Simulation summary

With DFT (PBEsol), we obtain for filled skutterudite Ru4LaAs12 (space group No. 204) a volumetric mass density of 7.802 g/cm3, a mean nearest-neighbour distance of 2.484 Å, a cell length a of 8.499 Å and an average As-site bond length (4 nearest neighbors) of 2.500 Å. In the lab, it shows a = 8.508 Å.
Calculations on cubic PbHfO3 (space group Pm-3m) with rVV10 yield a bulk modulus B0 of 168 GPa. In the lab, PbHfO3 (orthorhombic perovskite, Pbam) shows a bulk modulus of 142 GPa.
With DFT (PBEsol), we obtain for Co6TiSiGe5 (space group P6mm) (+1.5% uniaxial strain along [0001]) a net magnetization of 0.04 μ_B/atom.
With DFT (r2SCAN), we obtain for Al7P4As2Sb (space group No. 8) a directional harmonic mean hole mass ⟨1/mh*⟩⁻¹ of 0.361 m0.